Computed values

When AgCu₂AsTe₄ [I4̄2m] (-0.8% (001) biaxial strain) is calculated with HSE06 hybrid DFT, the average volume per atom is 28.0 Å³ per atom.
We ran r2SCAN meta-GGA on ordered CaSe₀.₅Te₀.₅ [R3̄m] and found that its average volume per atom is 29.3 Å³ per atom.
We ran r²SCAN+rVV10 on NbPd₂Al [P4/mmm] and found that its average volume per atom is 14.9 Å³ per atom.
We ran vdW-DF2 on Sr2AsCl [R-3m] (+1% biaxial strain in the (0001) plane) and found that its average volume per atom is 33.4 Å³ per atom.
When VAs₄ [C2/c] is calculated with PET-OMat-S (machine-learned potential), the average volume per atom is 19.9 Å³ per atom.
When InBr₃ [C2/m] is calculated with rVV10, the average volume per atom is 31.6 Å³ per atom. Measurements on it find a volume of 30.33 Å³/atom (diffraction).
When Zr2WS6 [C2/m] is calculated with rVV10, the average volume per atom is 21.3 Å³ per atom.
We ran HSE06 hybrid DFT on RuPtP [F4̄3m] and found that its average volume per atom is 14.2 Å³ per atom.